Simulation summary

Compound & Symmetry & System & Method & V/N [A^3/atom] & experiment \\
\hline
orthorhombic InBNSb & Pmm2, orthorhombic & - & GGA-PBE & 19 & - \\
CdI2-type HfSe$_{2}$ & - & at p = 1 GPa & DFT-LDA & 23 & - \\
hexagonal BiAs & P6$_{3}$/mmc, hexagonal & - & GGA-PBEsol & 27 & - \\
tetragonal TiBaO$_{3}$ & - & ε_[001] = -3%, uniaxial & GGA-PBEsol & 13 & unstrained TiBaO3 (P4mm): volume 12.86 Å³/atom (diffraction) \\
tetragonal Ni$_{2}$CoRuSi$_{8}$ & P4mm, tetragonal & - & PET-OMat-S (machine-learned potential) & 14 & - \\
Pd3PtGe2V2 & Pm & - & SevenNet-l3i5 (machine-learned potential) & 15 & - \\
orthorhombic InAgCoCe$_{2}$ & Pmc2$_{1}$, orthorhombic & biaxial ε$_{∥}$ = -1%, (100) plane & GGA-PBE & 23 & - \\
monoclinic In$_{4}$B$_{3}$P$_{7}$ & Cm, monoclinic & - & PET-OMat-S+D3(BJ) (machine-learned potential) & 18 & - \\
rhombohedral PbSi$_{7}$C$_{8}$ & R3m, rhombohedral & biaxial ε$_{∥}$ = -1%, (0001) plane & PET-OMat-S (machine-learned potential) & 11 & - \\
WTaTe4 & P-3m1 & - & rVV10 & 27 & - \\
orthorhombic SnZrPb$_{2}$O$_{6}$ & Pmm2, orthorhombic & biaxial ε$_{∥}$ = +1.2%, (010) plane & GGA-PBEsol & 14 & - \\
tetragonal ordered PbTe$_{0.5}$S$_{0.5}$ & P4/mmm, tetragonal & at p = 1 GPa & DFT-LDA & 29 & - \\
4H-SiC & P63mc & -1.2% biaxial strain in the (0001) plane & Tersoff (force field) & 10 & unstrained SiC (51-layer polytype, R3m): volume 10.34 Å³/atom (diffraction) \\
Nb3ZrC2 & Cm & - & GGA-PBEsol & 14 & - \\
trigonal LuLaO$_{3}$ & P3m1, trigonal & biaxial ε$_{∥}$ = -2.4%, (0001) plane & SCAN & 14 & - \\
monoclinic InScYN$_{3}$ & C2/m, monoclinic & - & GGA-PBEsol & 13 & - \\
monoclinic Ge$_{2}$Sb$_{2}$S$_{5}$ & Cm, monoclinic & - & PET-OMat-S (machine-learned potential) & 24 & - \\
Bi2Sb2S3Te3 & R3m & +3% biaxial strain in the (001) plane & DFT-LDA & 28 & - \\
Ba2AgO6I & Fm-3m & at 3 GPa & PBE+D3(BJ) & 15 & - \\
rhombohedral ordered Mg$_{0.625}$Zn$_{0.375}$O & R3m, rhombohedral & biaxial ε$_{∥}$ = -1%, (0001) plane & rigid-ion Morse (force field) & 9 & - \\
TeCrO6 & Pm & - & LDA+U & 13 & - \\
hexagonal Cd$_{4}$CuAs$_{3}$ & P-6m2, hexagonal & at p = 2 GPa & PET-OMat-S (machine-learned potential) & 22 & - \\
rhombohedral BiAgSe$_{2}$ & R-3m, rhombohedral & ε_[0001] = +1.5%, uniaxial & GGA-PBE & 25 & unstrained BiAgSe2 (R-3m): volume 24.77 Å³/atom (diffraction) \\
ZrHfO4 & P-4m2 & - & PET-OMAD-S (machine-learned potential) & 11 & - \\
tetragonal Cs$_{2}$FCl & P4/mbm, tetragonal & - & rSCAN & 32 & - \\
rhombohedral GaInO$_{3}$ & R3m, rhombohedral & - & GGA-PBE & 12 & GaInO3 (P63/mmc): volume 11.42 Å³/atom (diffraction) \\
MgAgAs-type PtTiGe & - & - & PET-OMAD-S (machine-learned potential) & 17 & - \\
trigonal Ga$_{2}$CS & P3m1, trigonal & biaxial ε$_{∥}$ = +1.2%, (10-10) plane & DFT-LDA & 16 & - \\
tetragonal ordered Ge$_{0.75}$Sn$_{0.25}$ & P-4m2, tetragonal & - & MACE-MPA-0 (machine-learned potential) & 26 & - \\
monoclinic Ni$_{5}$Pt$_{2}$Fe$_{3}$ & C2/m, monoclinic & - & PET-OMat-S (machine-learned potential) & 12 & - \\
tetragonal AlCo$_{2}$Ti & P4/mmm, tetragonal & - & SevenNet-l3i5 (machine-learned potential) & 12 & - \\
4H-ZnS & P63mc & - & GGA-PBEsol & 19 & volume 19.81 Å³/atom (4-layer polytype, diffraction) \\